Computed values

PBEsol gives Fe1 Si2 (P4/mmm, no. 123) (under uniaxial strain of +1% in the [001] direction) a volume of 12 Å³ per atom. In experiments on unstrained Fe1 Si2 (P4/mmm), the volume is 12.47 Å³/atom (diffraction).
PBEsol gives Mg2CdZnS4 (P3m1) a hole mass (harmonic mean over directions) of 0.571 m_e, a shear modulus (Hill average) of 19.45 GPa, a Young's modulus (Hill average) of 52.85 GPa, an elastic constant C11 of 89.15 GPa and an elastic constant C12 of 50.35 GPa.
PET-OMAD-S (machine-learned potential) predicts that CoPtSi4 (P4/mmm) has a shear modulus (Hill average) of 54.62 GPa, a Young's modulus (Hill average) of 147.6 GPa, a highest zone-centre vibration of the computed cell of 416.1 cm⁻¹, a Poisson's ratio (Hill average) of 0.351, a longitudinal speed of sound in a polycrystal of 5.743 km/s and a transverse speed of sound in a polycrystal of 2.749 km/s.
DD-r²SCANH gives Bi2 Mg1 Te4 (R-3m, no. 166) (under +2.4% shear between [0001] and [1-100]) a calculated band gap of 1.2 eV.
SevenNet-l3i5 (machine-learned potential) gives Al4 Ge2 La1 Pt1 (R-3m, no. 166) (same cell size and shape as LaNiAl4Ge2) a lowest optical phonon at the zone centre (negative if imaginary) of 54.83 cm⁻¹.
r2SCAN predicts that Be5 Co1 (F-43m, no. 216) has a volume of 8 Å³ per atom.
vdW-DF2 gives Au2HgSiS2Se2 (C2) a volume of 29 Å³ per atom.
vdW-DF3-opt1 gives Mg1 Sc2 Se1 (R-3m, no. 166) a density of states within about 0.2 eV of the Fermi level of 0.735 states/eV per atom and a mean Fermi velocity of 2.858 10⁵ m/s.